Simulation summary

AlF6Rb3 [#87] | HSE06 | calculated direct band gap: 8.452 eV
CO2 (carbon dioxide) [#136] | LDA | calculated direct band gap: 6.717 eV
Mg3N2 (magnesium nitride) [#164], (11-20)-plane biaxial strain: +1.5% | r2SCANh | calculated direct band gap: 2.849 eV [expt.: unstrained Mg3N2 (anti-bixbyite, Ia-3): band gap 2.8 eV]
β-beryllium nitride, biaxially strained by +3% in the (0001) plane, cell otherwise fixed | PBEsol+D3(BJ) | calculated direct band gap: 5.477 eV [expt.: Be3N2 (Ia-3): band gap 3.8 eV (film, ellipsometry)]
C10H5Cl2NO2 [#2], at p = 1 GPa | LDA | calculated direct band gap: 2.768 eV
Cl6CsNaRbY [#216], (001)-plane biaxial strain: -1.6% | PBEsol | calculated direct band gap: 5.008 eV
Cd2PbSeTe2 [#156], at p = 2 GPa | HSE06 | calculated direct band gap: 1.210 eV
Cd4Se5Zn [#82] | mBJ | calculated direct band gap: 2.004 eV
Ag2F8Sr [#97] | PBEsol | calculated direct band gap: 1.736 eV
Ba2O5Sc2 [#123], at p = 6 GPa | revPBE0 | calculated direct band gap: 3.864 eV
AlInNi2Ta2 [#115], lattice parameters set to Ta2Pt2AlIn values | MS1 | calculated direct band gap: 0.166 eV
Li2Rb2Se4Zr [#21] | CAM-B3LYP | calculated direct band gap: 6.084 eV
Pb2CdS3 [I4/mmm] | LDA (VWN) (remark: doubtful: the gap is so narrow that the bands may be crossed or inverted) | calculated direct band gap: 0.885 eV
Sc2In3AlN6 [P3m1], +2.4% biaxial strain in the (0001) plane | LDA | calculated direct band gap: 1.393 eV
As3B4GaPSb [#1], (100)-plane biaxial strain: -2% | BLYP | calculated direct band gap: 1.706 eV
BrI3La2O4Sb2 [#107] | OFR2 | calculated direct band gap: 1.895 eV
AuCl3 (gold(III) chloride) [#14], at p = 2 GPa | B1WC | calculated direct band gap: 2.419 eV
CBrF3 [Cmc21] | HSE06+D3 | calculated direct band gap: 6.663 eV
Cs3Na3P2 [P3m1] | PBE0 | calculated direct band gap: 0.837 eV
BaCa2GaO4F [I4/mcm] | HSE06 | calculated direct band gap: 6.046 eV
Na4TeO5 [I4] | HSE06 | calculated direct band gap: 3.814 eV
Cd3MgS4 [#11] | HSEsol | calculated direct band gap: 1.625 eV
Cs4N8Nb3Ta [#81] | OFR2 | calculated direct band gap: 1.927 eV
beta-arsenic telluride [#166], biaxially strained by +2.25% in the (0001) plane, cell otherwise fixed | HSE06+D3 | calculated direct band gap: 0.396 eV | E_strain: 9.825 meV per atom | avg. in-plane stress (+ = tension): 2.459 GPa [expt.: unstrained As2Te3 (C2/m): band gap 1.0 eV (298 K)]